Relaxed structures from a DFT study of Ru on Nb's site in Nb2O5 (C2/c)

They can include metastable forms and reference structures, such as a clean host or a free molecule. Learned potentials proposed many of the starting structures, and made any amorphous part.

A periodic cell (Nb19O50Ru, charge +3), relaxed in DD-RSH-CAM with forces of up to 0.13 eV/Å left:
70
Lattice="6.3972 -7.3394 0.0298 -7.8231 -2.4465 5.3619 -4.9713 -7.3394 -5.4214" pbc="T T T"
Nb -0.92 -13.407 -4.085
O -5.283 -6.786 -4.119
Nb -3.532 -10.928 -4.045
Ru -3.575 -5.957 -3.789
O -1.742 -14.98 -3.354
O -1.73 -10.094 -3.384
O 2.129 -12.028 -2.864
O -4.23 -9.494 -2.841
O -0.757 -12.48 -2.605
O -7.178 -10.033 -2.637
O -0.742 -7.59 -2.597
O -3.242 -11.855 -2.067
O -3.278 -6.995 -2.1
O 3.133 -9.5 -2.022
Nb -1.407 -10.935 -1.364
O 0.41 -10.384 -1.362
Nb -7.872 -8.551 -1.42
O -6.066 -7.952 -1.38
Nb -1.398 -6.082 -1.389
Nb 2.175 -6.111 -1.374
Nb -4.178 -13.279 -1.348
O -6.013 -12.886 -1.333
Nb -4.264 -8.526 -1.344
O 0.367 -5.47 -1.339
Nb 2.209 -10.814 -1.048
O -2.532 -14.376 -0.692
O -8.856 -11.928 -0.724
O -2.449 -9.46 -0.724
O 3.94 -7.031 -0.685
O -2.477 -4.559 -0.703
O -4.928 -10.08 -0.164
O -4.932 -5.191 -0.18
O 1.47 -7.552 -0.068
O 1.47 -2.614 -0.09
O -4.943 -15.122 -0.013
O -7.814 -14.485 0.054
O -1.513 -11.982 0.059
O -8.004 -9.544 0.068
O -1.504 -7.085 0.065
O -1.497 -2.216 0.079
O -3.995 -12.623 0.616
O -3.969 -7.687 0.623
O -4.004 -2.755 0.643
O -10.403 -10.035 0.696
O 2.448 -5.179 0.711
O -6.72 -11.67 1.329
Nb -8.46 -11.062 1.319
Nb -4.909 -11.023 1.327
O -0.384 -9.198 1.315
Nb -2.183 -8.575 1.303
O -6.752 -6.756 1.302
Nb -8.527 -6.148 1.282
Nb -4.936 -6.145 1.305
Nb -2.098 -3.72 1.34
Nb 1.335 -8.454 1.447
O -0.326 -4.308 1.382
O -3.187 -10.12 1.985
O -9.577 -7.647 2
O -3.161 -5.207 1.982
O -5.666 -9.541 2.529
O -5.662 -4.64 2.507
O 0.728 -7.061 2.632
O -8.595 -5.123 2.722
O -2.196 -7.582 2.761
O -4.69 -2.118 3.335
O -4.656 -7.025 3.359
Nb -2.836 -10.979 4.015
O -1.061 -10.374 4.035
Nb -2.878 -6.114 4.024
Nb -5.653 -3.665 3.955

A periodic cell (Nb19O50Ru, net moment 3 μB), relaxed in HSE06 with forces of up to 0.23 eV/Å left:
70
Lattice="6.3972 -7.3394 0.0298 -7.8231 -2.4465 5.3619 -4.9713 -7.3394 -5.4214" pbc="T T T"
Nb -0.641 -13.52 -4.078
Nb -3.522 -11.06 -4.07
O -5.267 -6.757 -4.077
Ru -3.457 -6.1 -3.937
O -1.716 -15.019 -3.407
O -1.746 -10.114 -3.392
O 2.192 -11.979 -2.838
O -4.24 -9.543 -2.825
O -0.741 -12.489 -2.607
O -7.143 -10.053 -2.63
O -0.751 -7.591 -2.584
O -3.242 -6.993 -2.061
O -3.249 -11.923 -2.023
O 3.148 -9.459 -2
O -6.04 -12.813 -1.361
Nb -1.448 -10.998 -1.394
O 0.356 -10.361 -1.365
Nb -7.835 -8.533 -1.407
Nb -4.234 -8.535 -1.37
O -6.038 -7.905 -1.383
Nb -1.427 -6.087 -1.36
Nb -4.24 -13.442 -1.331
Nb 2.149 -10.978 -1.339
Nb 2.164 -6.071 -1.315
O 0.361 -5.445 -1.347
O -2.447 -14.35 -0.69
O -8.847 -11.894 -0.718
O -2.447 -9.459 -0.709
O 3.96 -7.003 -0.655
O -2.442 -4.568 -0.711
O -4.942 -14.981 -0.08
O -4.943 -10.05 -0.142
O 1.458 -7.596 -0.104
O -4.94 -5.156 -0.144
O 1.453 -2.696 -0.103
O -7.855 -14.42 0.074
O -1.466 -11.973 0.105
O -7.855 -9.518 0.073
O -1.465 -7.083 0.108
O -1.457 -2.182 0.103
O -10.366 -10.084 0.638
O -3.956 -2.788 0.631
O -3.964 -12.572 0.673
O -3.958 -7.661 0.663
O 2.444 -5.22 0.688
O -6.782 -11.648 1.316
Nb -8.588 -11.025 1.293
Nb -4.977 -11.039 1.334
O -0.351 -9.218 1.347
Nb -2.154 -8.61 1.331
O -6.756 -6.774 1.321
Nb -8.544 -6.141 1.281
Nb -4.949 -6.139 1.34
O -0.362 -4.343 1.333
Nb -2.152 -3.706 1.315
Nb 1.457 -8.592 1.368
O -9.55 -7.695 1.941
O -3.169 -10.124 1.994
O -3.16 -5.222 1.999
O -5.646 -9.528 2.575
O 0.745 -7.1 2.612
O -5.652 -4.626 2.583
O -2.178 -7.597 2.791
O -8.577 -5.163 2.77
O -4.659 -7.005 3.364
O -4.656 -2.114 3.356
Nb -2.875 -10.982 4.013
O -1.088 -10.337 4.021
Nb -2.876 -6.073 4.028
Nb -5.684 -3.61 4.047

A periodic cell (Nb19O50Ru, charge +2, net moment 1 μB), relaxed in DD-RSH-CAM with forces of up to 0.10 eV/Å left:
70
Lattice="6.3972 -7.3394 0.0298 -7.8231 -2.4465 5.3619 -4.9713 -7.3394 -5.4214" pbc="T T T"
Nb -0.778 -13.451 -4.071
Nb -3.521 -11.008 -4.049
O -5.246 -6.7 -4.006
Ru -3.583 -6.043 -3.769
O -1.717 -14.989 -3.366
O -1.716 -10.102 -3.38
O 2.157 -11.949 -2.802
O -4.21 -9.514 -2.829
O -0.753 -12.469 -2.609
O -7.182 -10.045 -2.637
O -0.761 -7.586 -2.616
O -3.244 -11.891 -2.065
O -3.294 -6.969 -2.076
O 3.165 -9.472 -1.994
Nb -4.191 -13.372 -1.38
Nb -1.417 -10.954 -1.37
Nb -7.872 -8.574 -1.42
O -6.077 -7.98 -1.351
Nb -1.386 -6.074 -1.389
O -6.021 -12.884 -1.347
O 0.379 -10.361 -1.324
Nb -4.266 -8.561 -1.342
Nb 2.197 -6.1 -1.343
O 0.385 -5.47 -1.336
Nb 2.186 -10.921 -1.247
O -2.537 -14.404 -0.683
O -8.845 -11.916 -0.709
O -2.46 -9.464 -0.714
O 3.968 -7.018 -0.663
O -2.436 -4.566 -0.703
O -4.938 -10.076 -0.155
O -4.957 -15.023 -0.064
O 1.488 -7.579 -0.086
O -4.915 -5.171 -0.147
O 1.496 -2.628 -0.066
O -7.83 -14.451 0.052
O -1.496 -11.999 0.058
O -8.008 -9.562 0.073
O -1.485 -7.092 0.059
O -1.457 -2.19 0.097
O -3.956 -12.576 0.638
O -3.959 -7.685 0.626
O -3.954 -2.779 0.624
O -10.446 -10.03 0.684
O 2.483 -5.2 0.708
Nb -8.446 -11.089 1.319
Nb -4.877 -11.024 1.339
O -0.357 -9.192 1.319
Nb -2.151 -8.575 1.298
O -6.761 -6.761 1.286
Nb -8.549 -6.15 1.278
Nb -4.948 -6.167 1.307
Nb -2.149 -3.714 1.316
O -6.707 -11.673 1.366
Nb 1.424 -8.561 1.375
O -0.339 -4.291 1.351
O -3.163 -10.118 1.977
O -9.597 -7.673 1.982
O -3.156 -5.216 1.991
O -5.662 -4.66 2.517
O -5.631 -9.537 2.56
O 0.766 -7.092 2.606
O -8.591 -5.154 2.734
O -2.19 -7.588 2.76
O -4.684 -2.143 3.335
O -4.656 -7.02 3.351
Nb -2.847 -10.986 4.028
O -1.059 -10.393 4.015
Nb -2.87 -6.101 4.013
Nb -5.663 -3.682 3.964

A periodic cell (Nb19O50Ru, net moment 3 μB), relaxed in DD-RSH-CAM with forces of up to 0.30 eV/Å left:
70
Lattice="6.3972 -7.3394 0.0298 -7.8231 -2.4465 5.3619 -4.9713 -7.3394 -5.4214" pbc="T T T"
Nb -0.639 -13.512 -4.081
Nb -3.517 -11.049 -4.069
O -5.276 -6.731 -4.064
Ru -3.455 -6.092 -3.932
O -1.719 -15.007 -3.398
O -1.745 -10.106 -3.388
O 2.204 -11.983 -2.811
O -4.223 -9.55 -2.804
O -7.158 -10.044 -2.651
O -0.757 -12.478 -2.625
O -0.767 -7.585 -2.607
O -3.248 -7 -2.062
O -3.251 -11.928 -2.032
O 3.15 -9.47 -2.003
O -6.037 -12.857 -1.355
Nb -1.443 -10.998 -1.404
O 0.361 -10.396 -1.362
Nb -7.84 -8.543 -1.417
Nb -4.233 -8.539 -1.366
O -6.042 -7.944 -1.382
Nb -1.432 -6.095 -1.374
O 0.361 -5.485 -1.35
Nb -4.229 -13.43 -1.332
Nb 2.158 -10.982 -1.326
Nb 2.167 -6.078 -1.308
O -2.458 -14.363 -0.683
O -8.842 -11.908 -0.716
O -2.448 -9.469 -0.708
O -2.442 -4.579 -0.707
O 3.961 -7.013 -0.645
O -4.936 -14.982 -0.05
O -4.928 -10.041 -0.118
O 1.475 -7.587 -0.082
O -4.923 -5.147 -0.121
O 1.467 -2.688 -0.09
O -7.871 -14.432 0.056
O -1.484 -11.983 0.077
O -7.87 -9.527 0.051
O -1.481 -7.092 0.081
O -1.473 -2.194 0.081
O -10.361 -10.078 0.63
O -3.956 -2.777 0.633
O -3.968 -12.562 0.665
O -3.957 -7.654 0.659
O 2.434 -5.208 0.68
O -6.777 -11.61 1.319
Nb -8.592 -11.02 1.283
Nb -4.967 -11.03 1.345
O -0.351 -9.18 1.346
Nb -2.154 -8.601 1.32
O -6.756 -6.731 1.316
Nb -8.55 -6.134 1.274
Nb -4.943 -6.135 1.348
O -0.362 -4.303 1.335
Nb -2.157 -3.702 1.31
Nb 1.461 -8.588 1.377
O -9.557 -7.684 1.949
O -3.164 -10.111 1.999
O -3.158 -5.217 2.003
O -5.628 -9.538 2.597
O 0.761 -7.106 2.636
O -5.63 -4.637 2.603
O -8.594 -5.154 2.746
O -2.191 -7.591 2.772
O -4.66 -7.017 3.36
O -4.66 -2.123 3.35
Nb -2.878 -10.988 4.008
O -1.087 -10.379 4.016
Nb -2.882 -6.082 4.022
Nb -5.681 -3.611 4.059
